Calculated properties

| Formula | Symmetry | Method | Average volume per atom [A^3/atom] | experiment |
|---|---|---|---|---|
| NiF3 | No. 148 | PBE+U | 12 | - |
| ZrBeSi | P63/mmc | DFT-PBE | 15 | - |
| WNaF4 | No. 13 | r2SCAN+U | 14 | - |
| NbFe2LiO6 | No. 43 | DFT-r2SCAN | 11 | - |
| CuLi7F9 | No. 8 | DFT-r2SCAN | 9 | - |
| PdRu4Mo3 | No. 187 | DFT-r2SCAN | 14 | - |
| Co2TeSeBr2 | No. 25 | r2SCAN+rVV10 | 22 | - |
| KBr | Pm-3m | r2SCAN+rVV10 | 30 | KBr (Fm-3m): volume = 35.69 Å³/atom (diffraction) |
| YAgTe2 | P-3m1 | r2SCAN+rVV10 | 28 | - |
| PtPdNi4 | No. 12 | DFT-r2SCAN | 12 | - |
| PdTeBr | P21/m | r2SCAN+rVV10 | 24 | - |
| Sn3OsSc5 | No. 193 | DFT-r2SCAN | 22 | - |
| TiSrN2 | No. 122 | r2SCANh | 15 | - |
| Rb2KScF6 | R3 | DFT-r2SCAN | 19 | Rb2KScF6 (P21/c): volume = 18.17 Å³/atom (150 K, diffraction) |
| Cr2CoO6 | No. 136 | r2SCAN+U | 9 | - |
| RuOCl2 | Cmmm | DFT-PBE | 23 | - |
| ScCo2B2 | I4/mmm | DFT-r2SCAN | 10 | - |
| AlTiRh2 | No. 225 | DFT-PBEsol | 14 | - |
| Zr8O | No. 164 | DFT-r2SCAN | 21 | - |
| Fe2CoSe4 | No. 12 | DFT-r2SCAN | 20 | - |
| Ga2FeS4 | No. 121 | r2SCAN+rVV10 | 21 | Ga2FeS4 (P-3m1): volume = 19.91 Å³/atom (diffraction) |
| WTa2LiB6 | No. 38 | DFT-PBE | 10 | - |
| Mg2BaLi2Ge2 | No. 166 | DFT-r2SCAN | 23 | volume = 22.88 Å³/atom (298 K, diffraction) |
| AgRbF3 | No. 221 | DFT-r2SCAN | 16 | AgRbF3 (I4/mcm): volume = 16.94 Å³/atom (diffraction) |